Computed values

Formula & Symmetry & Case & Theory & Remark & Result & experiment \\
\hline
Ta2Mo3 & I4/mmm & - & DFT (r2SCAN) & - & E_form -0.1 eV atom⁻¹ & - \\
Sr15Cu8CoO24 & C2 & - & r²SCAN+U & - & calculated band gap Eg 0.9 eV & - \\
cinnabar-type HgSe & P3_221 & Ag_Hg defect & the study of a defect (r²SCAN+rVV10, against HSE06's band edges) & - & defect formation energy E_f (EF at midgap, most favorable chemical potentials) 0.29 eV & - \\
HfZr2N4 & Pnma & - & DFT (r2SCAN) & - & average volume per atom 12 Å³/atom & - \\
(20-1) LiLa3Ge3 surface & C2/m & - & DFT (r2SCAN) & on (20−1), C next to La, H to Ge and La & dissociation barrier of adsorbed CH4 (r2SCAN) 1.11 eV; ΔE‡_diss from CH4(g) (r²SCAN) 0.925 eV; final-state energy for CH4 dissociation onto adjacent sites (r2SCAN) 0.07 eV; transition-state energy ETS for dissociative adsorption of CH4 (r²SCAN) 0.93 eV & - \\
Sc2Zr3N4 & C2/m & (31-2) surface & DFT (r2SCAN) & - & workfunction 2.8 eV & - \\
NbSe3 & P2_1/m & - & r²SCAN+D4 & - & elastic shear modulus 25 GPa; Young modulus 62 GPa & Young's modulus = 250 GPa (298 K, along chain axis, vibrating reed) \\
chalcopyrite AgInTe2 & - & treated as non-magnetic & r²SCAN+rVV10 & - & average volume per atom 33 Å³/atom & AgInTe2 (I-42d): volume = 33.02 Å³/atom (diffraction) \\
(10-11) V2CAs MAX phase surface & - & - & DFT (r2SCAN) & - & surface formation energy 1.8 J m-2 & - \\
MgP2 & Pna21 & (301) surface & DFT (r2SCAN) & may be polar & surface formation energy 0.7 J m-2 & - \\
Sr6In2N & Fm-3m & - & DFT (r2SCAN) & - & average volume per atom 34 Å³/atom & - \\
SrCoGa4 & Pmma & compare: mixture & DFT-LDA & - & V0 (LDA) 17.24 Å³/atom; formation energy in the local density approximation -0.439 eV atom⁻¹ & - \\